When hexagonal MgAuB4 (#191) is calculated with PBEsol, the volume is 9.8 A^3/atom.
We ran PBEsol on orthorhombic ordered HfRuSi0.5Ge1.5 (#38) and found that its volume is 15.8 A^3/atom.
We ran SOGGA11 on orthorhombic Hg3BeS4 (#38) and found that its volume is 24.7 A^3/atom.
When tetragonal YZnSn2 (#129) is calculated with r2SCAN, the volume is 23.3 A^3/atom.
Experiment gives C4H6N4O4 (R-3) a volume of 9.41 Å³/atom (293 K, diffraction). We ran HSE06+D3(BJ) on rhombohedral C4H6N4O4 (#148) and found that its volume is 9.3 A^3/atom.
We ran LDA on NpB2Ge (R-3m) and found that its volume is 14.8 A^3/atom.
When monoclinic NbMo4 (#12) is calculated with PBEsol, the volume is 15.7 A^3/atom.
When monoclinic HfZrB (#10) (+0.8% (001) biaxial strain) is calculated with r2SCAN, the volume is 16.8 A^3/atom.